Computed values

## Mo$_2$NiCo (#123), with the lattice vectors of Mo$_2$RhCo
r2SCAN results
magnetization M: 0.23 μB/atom

## La$_4$SbP$_2$Te (#10), with the lattice vectors of La$_4$SbP$_2$Se
r2SCAN+SOC results
DOS within ~0.2 eV of E$_F$: 0.306 states/eV per atom

## PbSnS$_2$ (#2)
TPSS results
calculated smallest direct gap: 1.102 eV

## PbCd$_2$SnS$_4$ (#47)
LDA results
DOS within ~0.2 eV of E$_F$: 0.169 states/eV per atom

## HgAl$_2$O$_4$ (#111)
r2SCAN results
effective mass of electrons: 0.32 mₑ

## AuPd4 (I4/mmm)
PBEsol results
remark: without LO-TO splitting
highest optical phonon frequency at Γ: 216 cm-1

## BaCa$_3$O$_4$ (#65)
TPSS results
calculated smallest direct gap: 2.931 eV

## In$_4$GaN$_5$ (#82), -1.2% isotropic strain within the (001) plane
HSE06 results
calculated smallest direct gap: 0.896 eV
E(ε) − E(0): 2.292 meV/atom
average in-plane stress (σ$_{xx}$ + σ$_{yy}$)/2 (tensile > 0): -2.129 GPa
experiment: Ga0.2In0.8N (alloy, P63mc): band gap 0.98 eV (film, 10 K, photoluminescence)

## FeGa3 (P42/mnm), +4.5% shear strain between [100] and [001]
GLLB-SC results
hole conductivity effective mass (directional harmonic mean): 0.717 mₑ

## SrOsF$_6$ (#166), with the lattice vectors of BaOsF$_6$
LDA results
largest on-site spin moment: 1.548 μB

## alpha-rhombohedral boron, +1.6% strain applied along the [11$\bar{2}$0] axis
HSE03 results
remark: doubtful
effective mass of electrons: 0.64 mₑ
experiment: unstrained B (β-rhombohedral, R-3m): electron mass 4.5 m_e

## In$_3$Se$_2$S (#156), under 3 GPa pressure
r2SCAN+D3(BJ) results
cell volume per atom: 26.2 Å^3/atom

## Ag$_2$ZnSiSe$_2$Te$_2$ (#5), +2% strain applied along the [100] axis
PBEsol results
calculated smallest direct gap: 0.250 eV

## C$_{12}$H$_{10}$Cl$_2$ZnN$_2$O$_4$ (#2), +1.5% strain applied along the [100] axis
HSE06+D3 results
calculated smallest direct gap: 3.994 eV
E(ε) − E(0): 0.121 meV/atom
uniaxial stress (tension positive): 0.424 GPa

## CrCo$_2$ (#63), +1% isotropic strain within the (001) plane
r2SCAN results
distance from Cr to its farthest first-shell neighbor: 2.494 Å
relative change in the (001) interplanar spacing: -0.605 %

## Rh$_4$NiSi$_2$ (#166)
HSE06 results
lowest zone-centre optic mode frequency (negative when imaginary): 143.0 cm-1

## EuFCl (#129), -1% strain applied along the [001] axis
PBEsol results
cell volume per atom: 18.4 Å^3/atom

## Cs$_2$LiNF$_6$ (#225), under 6 GPa pressure
LDA results
remark: doubtful
hole conductivity effective mass (directional harmonic mean): 3.920 mₑ

## Mg$_2$Zn$_3$S$_5$ (#44), +1% [010] uniaxial strain, lateral dimensions fixed
GLLB-SC results
calculated smallest direct gap: 4.218 eV

## Mo (molybdenum), -2.4% strain applied along the [001] axis
r2SCAN results
cell volume per atom: 15.5 Å^3/atom
experiment: unstrained Mo (Im-3m): volume 15.58 Å³/atom (diffraction)

## Zr2PdMn3Al2 (P3m1)
MACE-MPA-0 (machine-learned potential) results
lowest zone-centre optic mode frequency (negative when imaginary): 86.41 cm-1

## YZrGe (#139)
WC results
DOS within ~0.2 eV of E$_F$: 1.139 states/eV per atom

## C16H11N3 (P-1), at 3 GPa
PBE0 results
calculated smallest direct gap: 3.013 eV

## In$_3$GaAl$_3$P$_7$ (#160), -2% isotropic strain within the (0001) plane
HSE06 results
calculated smallest direct gap: 2.162 eV
E(ε) − E(0): 10.30 meV/atom
average in-plane stress (σ$_{xx}$ + σ$_{yy}$)/2 (tensile > 0): -3.696 GPa

## Ni3In2Se2 (R-3m), +1% uniaxial strain along [1-100]
PET-OMAD-S (machine-learned potential) results
E(ε) − E(0): 0.460 meV/atom
uniaxial stress (tension positive): 0.878 GPa

## Cd$_2$PbSiSb$_4$ (#121)
HSE06 results
calculated band gap: 0.00 eV

## KRb5Ag2Br4 (No. 12)
LDA results
remark: doubtful: it includes the strain energy of another functional's geometry
E$_{form}$: -1.16 eV per atom

## NiAlSn (#216), with the lattice vectors of NiAlGe
MACE-MPA-0 (machine-learned potential) results
modulus of rigidity (Hill average): 64.05 GPa
VRH Young's modulus: 174.2 GPa
elastic constant C$_{11}$: 298.7 GPa
elastic constant C$_{12}$: 160.9 GPa
elastic constant C$_{44}$: 61.01 GPa
Poisson's ratio (Hill): 0.360

## InAl$_4$As$_4$Sb (#119), +1.6% isotropic strain within the (001) plane
LAK results
calculated band gap: 1.66 eV

## MnIr$_2$Ge (#225)
vdW-DF2 results
DOS within ~0.2 eV of E$_F$: 0.568 states/eV per atom
mean Fermi velocity ⟨v$_F$⟩: 3.438 10⁵ m/s
spin polarisation near the Fermi level: 35.32 %
elastic constant C$_{11}$: 134.7 GPa
elastic constant C$_{12}$: 175.9 GPa
elastic constant C$_{44}$: 57.76 GPa

## ScCo2Ga4 (R-3m), on the lattice of ScIr2Ga4
PBEsol results
elastic constant C$_{33}$: 133.5 GPa
elastic constant C$_{44}$: 28.47 GPa
Poisson's ratio (Hill): 0.323
polycrystalline P-wave velocity: 4.245 km s⁻¹
S-wave velocity of the polycrystalline material: 2.170 km s⁻¹
elastic Debye temperature θ$_D$: 288.1 K

## C$_{18}$H$_{14}$O$_2$Se$_2$ (#2), +3% isotropic strain within the (001) plane
r2SCAN+D4 results
remark: doubtful
hole conductivity effective mass (directional harmonic mean): 1.177 mₑ